Computed values

Formula & Symmetry & System & Theory & Remark & VBM depth below vacuum [eV] & measured \\
\hline
Sn2PtS4Se2 & Cm, monoclinic & two-dimensional (2D) nanosheet, 1 layer & rev-vdW-DF2 & doubtful & 6.26 & - \\
ordered Cs0.8K0.2H & - & (11-20)-oriented slab, about 9 Å thick (on the ordered crystal's own axes) & r2SCAN meta-GGA & - & 3.12 & - \\
CdTe(110) & Pbca, orthorhombic & 9.0 Å film & DFT-LDA & - & 5.72 & CdTe (F-43m): ionisation energy 5.8 eV ((110) face) \\
LaTaN2O(110) & Pmc21, orthorhombic & 9.9 Å film & DFT (PBEsol) & - & 5.64 & - \\
Ca2SnTe3 & P-3m1 & (11-20) surface, 11.1 Å film & TASK & - & 4.02 & - \\
Al2GeTe(110) & I-42d, tetragonal & 6.3 Å film & SCAN & - & 5.05 & - \\
At & - & substitutional Te in a sheet, 1 in 32 & r2SCAN meta-GGA & - & 5.96 & - \\
VSiSb(100) & P4/nmm, tetragonal & 3.5 Å film & r2SCAN meta-GGA & - & 4.55 & - \\
KTlS & P21/m & (100) surface, 11.1 Å film & r2SCAN meta-GGA & - & 3.52 & - \\
PbSnSe2(11-20) & R-3m, rhombohedral & 4.3 Å film & HISS & - & 5.24 & - \\
WSTe & - & neutral S vacancy in a sheet, 36-atom cell & HSE06 hybrid DFT & - & 5.26 & - \\
Ca2HgBr6 & C2/m, monoclinic & two-dimensional (2D) nanosheet, 3 layers & r2SCAN+D3(BJ)-ATM & - & 7.45 & - \\
KBiS2(10-10) & P-3m1, trigonal & 10.5 Å film & DFT (PBEsol) & - & 4.99 & - \\
CdI2 & - & Hg atom occupying a Cd lattice site in a sheet, 1 in 16 & r2SCAN meta-GGA & - & 6.65 & - \\
In4AlN2As3(11-20) & R3m, rhombohedral & 3.9 Å film & r2SCAN+rVV10 & - & 5.38 & - \\
SrSbO2Cl & P21/m & (010) surface, 8.3 Å film & DFT (PBEsol) & - & 5.42 & - \\